Calculated properties

SrLi₂Se₂ (I4₁/amd) was studied in LDA, where its calculated smallest direct gap equals 2.262 eV.

Within HSE06, IGZO (R3m) (-1.5% (112̄0) biaxial strain) is found to have a calculated smallest direct gap of 3.013 eV. When unstrained InGaZnO4 (R-3m) is measured, the band gap is 3.27 eV (powder, optical gap).

Within HSE06, Na₂TlInBr₄ (Imma) is found to have a calculated smallest direct gap of 3.748 eV and a hole mass (harmonic mean over directions) of 1.796 m_e.

Cd₃Be₂Se₄Te (R3m) (+3% strain applied along the [0001] axis) was studied in HSE06, where its calculated smallest direct gap equals 0.568 eV, its energy relative to the unstrained cell equals 6.735 meV/atom and its uniaxial stress, positive in tension equals 2.897 GPa.

Mg2NiO4 (Imma) was studied in N12-SX, where its calculated smallest direct gap equals 2.470 eV.

Within M11, magnesium boron nitride (P4/mmm) (+1.5% (100) biaxial strain) is found to have a calculated smallest direct gap of 6.463 eV.

ordered In₀.₅Al₀.₅P₀.₅As₀.₅ (P3m1) (+1.5% strain applied along the [11̄00] axis) was studied in r2SCAN, where its calculated smallest direct gap equals 1.265 eV.

MgBe2Zn2S5 (R3m) (-2% biaxial strain in the (10-10) plane) was studied in HSE06, where its calculated smallest direct gap equals 4.086 eV, its energy relative to the unstrained cell equals 7.723 meV/atom and its mean in-plane stress, positive in tension equals -3.266 GPa.

Within HSE06, silicon carbide (P3m1) (+0.75% shear deformation between [112̄0] and [0001]) is found to have a calculated smallest direct gap of 3.877 eV, a median energy of the optical transitions of 8.888 eV, an energy relative to the unstrained cell of 0.312 meV/atom and a shear stress of 1.302 GPa. As measured, unstrained SiC (3C, F-43m) has a smallest direct gap of 6.0 eV (298 K).

Within r2SCAN+D3(BJ), C₂H₇ClN₄O₅ (P2₁/c) (at a pressure of 4 GPa) is found to have a calculated smallest direct gap of 5.390 eV.

SrPbNb4O12 (P2/m) was studied in HSE06, where its calculated smallest direct gap equals 4.308 eV.

ordered Cd₀.₂₅Hg₀.₅Zn₀.₂₅S (P3m1) was studied in HSE03, where its calculated smallest direct gap equals 0.944 eV and its hole mass (harmonic mean over directions) equals 0.294 m_e.

ordered AgInS₁.₅Te₀.₅ (C2) was studied in M06, where its calculated smallest direct gap equals 1.729 eV.

Sn₂Sb₂Te₃S₂ (Cm) was studied in r2SCANh, where its calculated smallest direct gap equals 0.665 eV.

Within HSE06, Rb₂KNb₃O₉ (P3m1) is found to have a calculated smallest direct gap of 4.309 eV and a median energy of the optical transitions of 9.460 eV.

In2GaAlO6 (Cm) was studied in PBEsol, where its calculated smallest direct gap equals 1.922 eV.

BTO (P3m1) was studied in LAK, where its calculated smallest direct gap equals 2.361 eV. In experiments on BaTiO3 (tetragonal, P4mm), the smallest direct gap is 3.13 eV (single crystal, 298 K, from k^2 extrapolation, optical absorption edge).

K₃Ag₂AuAs₂ (C2/m) (biaxially strained by +2.4% in the (001) plane, cell otherwise fixed) was studied in SCAN+rVV10, where its calculated smallest direct gap equals 1.256 eV.

C₃H₇NO₂ (P1̄) was studied in HSE06+D3, where its calculated smallest direct gap equals 7.474 eV.

Within rVV10, PbSnSSe (Pmm2) is found to have a calculated smallest direct gap of 0.601 eV.

Within LDA, LaScAl2O6 (P4/mmm) (at 3 GPa) is found to have a calculated smallest direct gap of 2.472 eV.

ordered Ga₀.₈Al₀.₂As₀.₄Sb₀.₆ (Imm2) (+2% (100) biaxial strain) was studied in TASK, where its calculated smallest direct gap equals 0.610 eV.

Within HSE06, ordered Sn₀.₅Ge₀.₅S₀.₅Te₀.₅ (Pm) is found to have a calculated smallest direct gap of 1.069 eV and a hole mass (harmonic mean over directions) of 0.254 m_e.

Within r2SCAN, ordered KCd₀.₅Zn₀.₅F₃ (Fm3̄m) (cell parameters taken from Rb₂CdZnF₆) is found to have a calculated smallest direct gap of 3.953 eV.